First-principles data

sphalerite (SZn), biaxial ε∥ = -1.2%, (001) plane by GGA-PBE → V/N 20.0 Å³ per atom; vs measured: unstrained SZn (F-43m): volume 19.09 Å³/atom (diffraction)
Al3N7Sc4 (R-3m), (0001) in-plane biaxial strain of -4.5%, no out-of-plane cell relaxation by r²SCAN → average distance from each atom to its closest neighbor 2.069 Å, d_min(Al–first shell) 2.022 Å, first-shell Al bond distance (max.) 2.024 Å
BiLiSe3 (R-3c) by GGA-PBEsol → formation energy -0.24 eV per atom
MoSe8W3 (Pmm2) by GFN1-xTB (tight binding) → calculated band-gap energy 1.20 eV
GeHfO8Si2 (Pmmm), under 5 GPa pressure by GGA-PBEsol → directionally averaged hole effective mass (harmonic mean) 1.669 m_e
O7P2Si (P6_3/m), (0001) in-plane biaxial strain of +2%, no out-of-plane cell relaxation by GGA-PBEsol (remark: doubtful) → directionally averaged hole effective mass (harmonic mean) 1.832 m_e
CdO (F-43m), biaxial ε∥ = -0.75%, (001) plane by PET-OMat-S (machine-learned potential) → lowest zone-centre optic mode frequency (negative when imaginary) 314.1 cm⁻¹
Be5CoO6 (Cm) by DFT-LDA (remark: not the ground state) → largest atomic spin magnetic moment 2.212 Bohr magnetons
BN (Fm-3m) by MACE-MPA-0 (machine-learned potential) (remark: doubtful: it includes the strain energy of another functional's geometry) → formation energy 0.49 eV per atom; vs measured: BN (hexagonal, P63/mmc): formation enthalpy -60.2 kcal/mol (298 K, fluorine combustion calorimetry)
Al3Ga2InN6 (P3m1), biaxial ε∥ = -0.8%, (11-20) plane by MACE-MPA-0 (machine-learned potential) → V/N 11.7 Å³ per atom
SeSn, two-dimensional structure, biaxial in-plane strain ε = +2.25% by GGA-PBE → lowest zone-centre optic mode frequency (negative when imaginary) 48.20 cm⁻¹
I10NiY6 (P-1) by GGA-PBE → calculated band-gap energy 0.34 eV
Ge5Si (Imm2), biaxial ε∥ = -0.75%, (001) plane by DFT-LDA → directionally averaged hole effective mass (harmonic mean) 0.099 m_e, elastic strain energy 1.169 meV atom⁻¹, half-trace of the in-plane stress tensor (compression negative) -1.166 GPa
FeO8Os2V (Cmcm) by r²SCAN → largest atomic spin magnetic moment 3.880 Bohr magnetons
Hf2IrSi4Zr (Pm) by DFT-LDA → density of states N(E) averaged over approximately EF ± 0.2 eV 0.379 states/eV per atom
H (I4/mmm), uniaxial strain ε = +2.4% along [001] by r2SCAN+D3(BJ) (remark: doubtful: it relaxed to a cell whose proportions differ from the given one's by over 8%) → V/N 8.6 Å³ per atom
CdSnO2 (P4mm) by PBE0@PBE (remark: doubtful: the step to a band edge, which was taken from another method's bands, may not hold here) → calculated lowest direct bandgap 1.980 eV
LuBa2Cu3O6 (P4/mmm), -2.4% biaxial strain in the (001) plane by r²SCAN → calculated band-gap energy 0.00 eV
Cr2N2NbTi (P4mm) by PET-OMat-S (machine-learned potential) → lowest zone-centre optic mode frequency (negative when imaginary) 154.4 cm⁻¹
CdS5Zn4 (R3m), +2% strain along the [0001] axis, no transverse cell relaxation by PET-OMat-S (machine-learned potential) → elastic strain energy 3.250 meV atom⁻¹, σ_uniaxial (tensile > 0) 2.432 GPa
O4Ru (C2/c), under 8 GPa pressure by r2SCAN+D3(BJ) → first-shell O bond distance (max.) 1.684 Å, relative volume variation -19.76 %
B6DyNi12 (R-3m) by GGA-PBE → V/N 10.0 Å³ per atom
AgLi3O3 (P4_2/mnm) by GGA-PBE → bulk modulus 74 GPa
IrCoNi2Si4 (Pm), +2.4% biaxial strain in the (001) plane by GGA-PBE → density of states N(E) averaged over approximately EF ± 0.2 eV 0.347 states/eV per atom, elastic strain energy 13.15 meV atom⁻¹, half-trace of the in-plane stress tensor (compression negative) 6.666 GPa
Sc2InN3 (C2/m) by GGA-PBEsol → directionally averaged hole effective mass (harmonic mean) 0.427 m_e
ThGa2 (P6/mmm), +0.75% biaxial strain in the (0001) plane by r²SCAN → density of states N(E) averaged over approximately EF ± 0.2 eV 0.232 states/eV per atom, average Fermi velocity 4.715 10⁵ m/s, elastic strain energy 1.314 meV atom⁻¹, half-trace of the in-plane stress tensor (compression negative) 1.337 GPa
Ca2ZrHfO6 (R3m) by MACE-MPA-0 (machine-learned potential) → formation energy -3.37 eV per atom
F10Fe3MnRb2 (P-1) by PBE+U → V/N 17.0 Å³ per atom
AlAsCr2 (P2_1) by rSCAN → magnetic moment per atom 0.83 μB/atom
Pb2ZrTiO6 (P4mm) by rVV10 → V/N 14.1 Å³ per atom
NNb (P6_3mc) by r²SCAN (remark: doubtful: it includes the strain energy of another functional's geometry) → structural energy difference relative to the P63/mmc form 407.3 meV atom⁻¹
CNTiV (R3m), uniaxial strain ε = -1.2% along [0001] by GGA-PBE → density of states N(E) averaged over approximately EF ± 0.2 eV 0.435 states/eV per atom, average Fermi velocity 4.220 10⁵ m/s